DFT results

## Na2CoO3 [Cmc21]
r²SCAN+U results
bulk elastic modulus: 56 GPa

## FeCoIrPt [P4_2/mmc]
r2SCAN results
bulk elastic modulus: 236 GPa

## Y3Fe2Si4 [Amm2]
r2SCAN results
bulk elastic modulus: 101 GPa

## Sr2AsI [R-3m]
r2SCAN results
bulk elastic modulus: 29 GPa

## pyrite-type NiS2 [Pa-3]
r2SCAN results
bulk elastic modulus: 94 GPa
experimental value: bulk modulus = 109 GPa (vaesite, isothermal, linear P-V fit to 4 GPa, static compression)

## Ca3CdSe4 [Pm-3m]
r²SCAN+rVV10 results
bulk elastic modulus: 57 GPa

## CaCdTe2 [P-42_1m]
r2SCAN results
bulk elastic modulus: 31 GPa

## c-Zr3N4 [I-43d]
r2SCAN results
bulk elastic modulus: 194 GPa
experimental value: bulk modulus = 224 GPa (cubic)

## CrTaN2 [R-3m]
r2SCAN results
bulk elastic modulus: 300 GPa

## Sr15Ti6Tc4O35 [Immm]
r2SCAN results
bulk elastic modulus: 155 GPa

## Zr3Si [I-4]
r2SCAN results
bulk elastic modulus: 116 GPa

## RbCdInBi2 [P21/m]
r²SCAN+rVV10 results
bulk elastic modulus: 24 GPa

## NbV7Te8 [P-3m1]
r²SCAN+rVV10 results
bulk elastic modulus: 71 GPa

## VO [C2/m]
r2SCAN results
bulk elastic modulus: 176 GPa

## GdPaO4 [R-3m]
r2SCAN results
bulk elastic modulus: 199 GPa

## ThMnSiN [P4/nmm]
r2SCAN results
bulk elastic modulus: 87 GPa

## Ba2LaTaO6 [C2/m]
r2SCAN results
bulk elastic modulus: 131 GPa

## LiY2O3 [Cmmm]
r2SCAN results
bulk elastic modulus: 147 GPa

## Ni2VGe [P6_3/mmc]
PBEsol results
bulk elastic modulus: 206 GPa

## Co4Zn [R-3m]
r2SCAN results
bulk elastic modulus: 190 GPa

## La3Pd7Ge4 [C2/m]
r2SCAN results
bulk elastic modulus: 108 GPa

## Ti2VO6 [Ima2]
r²SCAN+U results
bulk elastic modulus: 175 GPa

## Hf2Zn [I4/mmm]
r2SCAN results
bulk elastic modulus: 118 GPa

## Sr4Ti3VN8 [P4mm]
r2SCAN results
bulk elastic modulus: 131 GPa

## Co3Si [Fm-3m]
r2SCAN results
bulk elastic modulus: 225 GPa

## Ni2Mn3O8 [Pmn21]
r2SCAN results
bulk elastic modulus: 177 GPa

## K2CaTe2 [Ibam]
r²SCAN+rVV10 results
bulk elastic modulus: 16 GPa

## strontium diazenide [I4/mmm]
r2SCAN results
bulk elastic modulus: 75 GPa
experimental value: bulk modulus = 78 GPa (298 K, synchrotron powder XRD in a diamond-anvil cell)

## Co2SnGe [P-6m2]
r2SCAN results
bulk elastic modulus: 150 GPa

## Al2VO4 [Imma]
r2SCAN results
bulk elastic modulus: 218 GPa

## Sr3Cu2Tc3O10 [P-1]
r²SCAN+U results
bulk elastic modulus: 172 GPa

## Fe5Pt2 [C2/m]
r2SCAN results
bulk elastic modulus: 197 GPa